Sr₃Sn₂Se₅ [C2/m, #12] | DFT-HSE06 | computed band gap: 2.17 eV
Na8Ti8S31 [P1] | r2SCAN+rVV10 | computed band gap: 1.23 eV
BiSc3(BO3)4 [C2/c] | DFT-HSE06 | computed band gap: 5.39 eV
beta-trilithium tantalate | DFT-HSE06 | computed band gap: 6.30 eV [measured: smallest direct gap 4.85 eV (diffuse reflectance)]